Simulation summary

Cu3PdSbSe5 (space group P212121) | HSE06+D3 | calculated energy gap: 0.52 eV
Nb12CrO8 (space group No. 123) | DFT (r2SCAN) | E_f: -1.58 eV/atom
Ir3Cr2Ti (space group No. 51) | DFT (r2SCAN) | calculated energy gap: 0.00 eV
ScAsF8 (space group No. 19) | DFT (r2SCAN) | mass density: 3.09 g/cc | E_compound − E_competing phases: 0 meV/atom | E_coh per atom: 4.43 eV/atom
FeCoSi (space group P-62m) | r²SCAN with spin-orbit coupling, self-consistent | magnetic anisotropy constant K (r²SCAN, self-consistent): 1.11 MJ/m³ | self-consistent r2SCAN magnetic anisotropy energy per magnetic atom: 0.118 meV
NiRbO2 (space group No. 122) | DFT (r2SCAN) | V/N: 15.9 Å^3/atom
Y2CaPo4 (space group No. 10) | r²SCAN+rVV10 | V/N: 36.4 Å^3/atom
Sr3Au2O4 (space group P-3m1) | DFT (r2SCAN) | E_f: -1.96 eV/atom
Hg2SiOF6 (space group Fd-3m), (110) surface | DFT (r2SCAN) | surface formation energy: 0.30 J/m²
Cr2BiO5 (space group No. 19), (011)-oriented surface | DFT (r2SCAN) (remark: may be polar) | surface formation energy: 1.04 J/m²
AuYF6 (space group No. 33) | DFT (r2SCAN) | V/N: 15.3 Å^3/atom
Nb2TaZr6C2N7 (space group No. 166) | DFT (r2SCAN) | net magnetic moment μ: 0.00 μ_B/atom
Nb4Zr3N8 (space group No. 8) | DFT (r2SCAN) | shear modulus G: 165 GPa | elastic modulus: 410 GPa
Hf3N4 (space group C2/m), no spin | DFT (r2SCAN) | V/N: 13.1 Å^3/atom; vs experiment: Hf3N4 (I-43d): volume = 10.75 Å³/atom (diffraction)
arsenic pentachloride (space group No. 129), (101)-oriented surface | r²SCAN+rVV10 (remark: perhaps lowered by a distortion) | surface formation energy: 0.12 J/m²
Y2Sr3P4 (space group No. 12) | DFT (r2SCAN) | net magnetic moment μ: 0.00 μ_B/atom
InErCs2Br6 (space group No. 14) | r²SCAN+rVV10 | V/N: 38.6 Å^3/atom
TcMo3Ba4O12 (space group No. 229), double counting: following, bands: r2scan, kelvin: 600 | r²SCAN+DMFT at 600 K, paramagnetic | energy gap from paramagnetic DMFT: 0.0 eV | local magnetic moment at long times in dynamical mean-field theory: 1.75 Bohr magnetons | DMFT instantaneous local magnetic moment: 2.3 Bohr magnetons
niobium diarsenide (space group No. 12), (10-1)-oriented surface | DFT (r2SCAN) | electron work function: 5.11 eV
ZnHg9Pd6Te2 (space group No. 115) | r²SCAN+rVV10 | shear modulus G: 21.2 GPa | elastic modulus: 59 GPa
Ni13Pt2 (space group P-1), (100) surface | DFT (r2SCAN) | surface formation energy: 2.16 J/m²
Na2Ti7V2TcO22 (space group R-3) | r²SCAN+U | net magnetic moment per magnetic atom with unconstrained spin directions: 0.00 Bohr magnetons
Nb5FeO14 (space group No. 12) | DFT (r2SCAN) | E_f: -2.69 eV/atom
TiMoN2 (space group P63/mmc) | DFT (r2SCAN) | bulk modulus K: 328 GPa
FeMn3Ge3 (space group No. 129) | DFT (r2SCAN) | maximum local magnetic moment: 3.52 Bohr magnetons | magnetisation μ0M: 0.71 T | magnitude of the spin polarization at the Fermi level: 50 % | lowest energy among non-FM spin configurations, referenced to FM: -6 meV per magnetic atom
ZnHgNa2Br4 (space group No. 121), (101)-oriented surface | DFT (r2SCAN) | surface formation energy: 0.05 J/m²
Ba2NiSeO6 (space group P63mc) | r²SCAN+U | bulk modulus K: 106 GPa
Ga3PtSc4 (space group No. 38) | DFT (r2SCAN) | mass density: 6.27 g/cc | E_compound − E_competing phases: 11 meV/atom | E_coh per atom: 4.64 eV/atom | density of states at the Fermi energy: 0.55 per eV per atom
CaAs (space group No. 189) | r²SCAN+rVV10 | shear modulus G: 33 GPa | elastic modulus: 82 GPa
SiN2O7 (space group No. 2) | r²SCAN+rVV10 | V/N: 13.0 Å^3/atom
RuZnY2O6 (space group No. 11) | DFT (r2SCAN) | mass density: 5.98 g/cc | E_compound − E_competing phases: 52 meV/atom | E_coh per atom: 5.91 eV/atom
FeW2Ti (space group No. 225) | DFT (r2SCAN) | shear modulus G: 69 GPa | elastic modulus: 186 GPa